First-principles data

- ScNiAs (F-43m, #216), biaxially strained by -0.5% in the (001) plane: LDA cell volume per atom 15 Å3/atom
- Ta2WCo (Fm-3m, #225), cell parameters taken from Ta2WRu: SevenNet-0 (machine-learned potential) softest optical mode frequency at q = 0 (negative if unstable) -51.49 cm-1
- monoclinic MgWO4, +3.38% shear, axes [100] and [010]: HSE06+BSE binding energy E_b of the lowest-energy direct exciton 1.087 eV, photon energy of the first optically allowed exciton resonance 4.029 eV, n(589 nm) with excitonic effects 2.193 [experiment: unstrained MgWO4 (P2/c): refractive index 2.2027 (at 633 nm, greatest principal value, prism coupler)]
- CdMg5S4Te2 (P3m1): TASK electron effective mass 0.37 m_0
- CoMoF6 (R-3): HSE06 (remark: not the ground state) formation energy from the elements -2.6 eV per atom
- ZrMo3Ge2 (I4mm): r2SCAN D(E) averaged from about 0.2 eV below to about 0.2 eV above E_F 0.421 states/eV per atom, direction-averaged ω_p 2.131 eV, bare in-plane plasma frequency ω_p,ab 2.353 eV, ħω_p,c 1.597 eV, product of resistivity and electron mean free path, averaged over directions 44.77 10⁻¹⁶ Ω m², in-plane ρ_0 × λ (⊥ c) 37.26 10⁻¹⁶ Ω m²
- Hg5Zn2Se7 (I-4m2, #119): Stillinger-Weber (force field) (remark: without LO-TO splitting) highest-frequency Γ mode without LO–TO splitting 303 cm-1
- LiRuSb2O6 (R3): PBEsol stiffness matrix element C44 48.04 GPa, Poisson's ratio (Voigt–Reuss–Hill average) 0.282, polycrystalline longitudinal sound velocity 4.451 km/s, transverse sound velocity v_t of the polycrystalline aggregate 2.453 km/s, Debye characteristic temperature from elastic data 354.9 K
- CaMgS2 (P4/mmm, #123): PBEsol total (electronic + ionic) dielectric constant 21
- Zn2TeS (Pmc21): PBEsol highest zone-center phonon frequency of the computed cell 304.3 cm-1, mixing energy relative to ZnS and ZnTe in the P63mc structure 41.79 meV/atom
- Sn3Pb5O12 (P1, #1), biaxially strained by +1% in the (001) plane: r2SCAN cell volume per atom 15 Å3/atom
- Si3C (P3m1, #156), under an applied pressure of 12 GPa: LDA D(E) averaged from about 0.4 eV below to about 0.4 eV above E_F 0.315 states/eV per atom